First-principles data

NbTi3O8 (P2/m) by r²SCAN => minimum first-shell distance around O 1.939 Å, longest O bond length in the first coordination shell 2.027 Å
Sb2Te3 (R-3m) by PBE+D3(BJ) => shear modulus (VRH average) 25.96 GPa, Hill-averaged Young's modulus 64.35 GPa, second-order elastic constant C11 81.66 GPa, second-order elastic constant C12 20.12 GPa, second-order elastic constant C13 28.90 GPa, second-order elastic constant C33 54.51 GPa; vs experimental value: shear modulus 18 GPa (polycrystal, 300 K, resonant ultrasound), Young's modulus 45 GPa (polycrystal, 300 K, resonant ultrasound)
Cd10SSe9 (Cm), +1.5% shear strain between [010] and [100] by GGA-PBEsol => directionally averaged hole effective mass (harmonic mean) 0.161 m_0, E_strained − E_unstrained 0.358 meV per atom, τ_shear 0.274 GPa
TiMoTe4 (P-6m2), +1.5% shear strain between [1-100] and [11-20] by rev-vdW-DF2 => mean density of states in a window of roughly ±0.2 eV centred on E_F 0.341 states/eV per atom, E_strained − E_unstrained 0.539 meV per atom, τ_shear 0.442 GPa
Au2CoAl (P3m1), at 2.5 GPa by BLYP => magnetic moment 0.25 μB per atom
alpha-Si3N4, -0.5% biaxial strain in the (10-10) plane by GGA-PBEsol => lowest optical-branch frequency at the BZ center (negative for an imaginary mode) 189.4 cm⁻¹, mean electronic dielectric constant ε_∞ 4.322; vs experimental value: unstrained Si3N4 (amorphous): electronic permittivity 4.2
AgBi2S3Br (P2_1/m), +1.2% uniaxial strain along [100] by HSE (remark: doubtful: the step to a band edge, which was taken from another method's bands, may not hold here) => calculated electronic band gap 1.33 eV
CoAl7 (Pmmm), +0.5% biaxial strain in the (001) plane by GGA-PBEsol => cell volume per atom 14.8 A^3/atom